Simulation summary

Task: estimate the r2SCAN+U result for Ba2NiUO6 (Fm-3m).
Answer: compression modulus 125 GPa

Task: estimate the r2SCAN+rVV10 result for BaGa2Se4 (Cccm).
Answer: compression modulus 32 GPa

Task: estimate the r²SCAN result for CoBeSi (Imm2).
Answer: compression modulus 197 GPa

Q: What does PBE give for SmSiO2N (P4/mmm)?
A: The compression modulus is 235 GPa.

Q: What does r2SCAN+rVV10 give for Na2GeS3 (Cc)?
A: The compression modulus is 30 GPa.

Q: What does r²SCAN give for ThIrZn (P-62m)?
A: The compression modulus is 133 GPa.

Q: What does r²SCAN give for Be2(BO3)F (R-3c)?
A: The compression modulus is 132 GPa.

Task: estimate the r²SCAN result for Pt3B2 (P63/mmc) (ISPIN = 1).
Answer: compression modulus 249 GPa

Q: What does PBE give for ZrPdSb (Pnma)?
A: The compression modulus is 130 GPa.

Task: estimate the r²SCAN result for BeAl2C2 (I-42d).
Answer: compression modulus 178 GPa

Q: What does r²SCAN give for tetragonal spinel CuRh2O4?
A: The compression modulus is 176 GPa.

Q: What does r²SCAN give for Hf2Ti2Ag3 (I4/mmm)?
A: The compression modulus is 115 GPa.

Task: estimate the r²SCAN result for C14 Laves phase TiFe2 (P63/mmc).
Answer: compression modulus 146 GPa
In experiments on it, the bulk modulus is 193 GPa (powder, energy-dispersive XRD in diamond anvil cell).

Q: What does r²SCAN give for CrTaO2(OH)4 (P1)?
A: The compression modulus is 61 GPa.

Task: estimate the r2SCAN+rVV10 result for LaAuGa2 (Cmcm) (ISPIN = 1).
Answer: compression modulus 91 GPa

Task: estimate the r2SCAN+rVV10 result for AgPbAuO2 (C2/c).
Answer: compression modulus 59 GPa

Q: What does r2SCAN+rVV10 give for SrThF6 (P42/m) (ISPIN = 1)?
A: The compression modulus is 47 GPa.

Q: What does r2SCAN+rVV10 give for BeB2O4 (Iba2)?
A: The compression modulus is 51 GPa.

Q: What does r²SCAN give for Gd2Re3Ru (P63/mmc)?
A: The compression modulus is 194 GPa.

Task: estimate the r²SCAN result for PdF2 (P21/c).
Answer: compression modulus 102 GPa

Task: estimate the r²SCAN result for RhGe (Pnma).
Answer: compression modulus 169 GPa

Q: What does r²SCAN give for LiGd5Tl2N2 (P4/mmm)?
A: The compression modulus is 81 GPa.

Q: What does PBE give for Nb6InSn (Pm-3)?
A: The compression modulus is 159 GPa.

Task: estimate the r2SCAN+rVV10 result for RbTlSn2F6 (P1).
Answer: compression modulus 20 GPa